First-principles data

CaPtSi3 (Cmmm); TM; volume: 18 Å³/atom
La3SnO2 (#139); MACE-MPA-0 (machine-learned potential); volume: 24 Å³/atom
C8H16N2O8S2 (#2); rVV10 (remark: doubtful: the cell isn't fully relaxed); volume: 9 Å³/atom; vs measured: volume 9.32 Å³/atom (295 K, diffraction)
orthorhombic perovskite SrZrO3 (#62); PET-OMAD-S (machine-learned potential); volume: 14 Å³/atom; vs measured: volume 13.79 Å³/atom (diffraction)
Sn3Si7 (#8); PET-OMat-S (machine-learned potential); volume: 25 Å³/atom
Pb2MgSSe2 (I4mm); PBEsol; volume: 25 Å³/atom
NbS (#187), -1% biaxial strain parallel to (10-10); HSE06; volume: 15 Å³/atom; vs measured: unstrained NbS (P-6m2): volume 15.55 Å³/atom (diffraction)
Sr2CdZnO2S2 (P3m1); HSEsol; volume: 20 Å³/atom
Er2Zr2O7 (#12); PBEsol; volume: 16 Å³/atom
Cd2Hg2STe3 (#156), -0.5% biaxial strain parallel to (0001); rev-vdW-DF2; volume: 34 Å³/atom
YHfPt2 (#123); SCAN+rVV10; volume: 19 Å³/atom
SrFe7O12 (#204); PBEsol; volume: 9 Å³/atom
Mo4CrSi3 (#140); SG4; volume: 14 Å³/atom
UReB3 (#194), uniaxial strain ∥ [11-20]: +1.6%; HSE06; volume: 11 Å³/atom; vs measured: unstrained UReB3 (P63/mmc): volume 11.40 Å³/atom (diffraction)
Hf2InO (P63/mmc); PBEsol; volume: 16 Å³/atom
Mg2AlVO6 (#146); TM; volume: 10 Å³/atom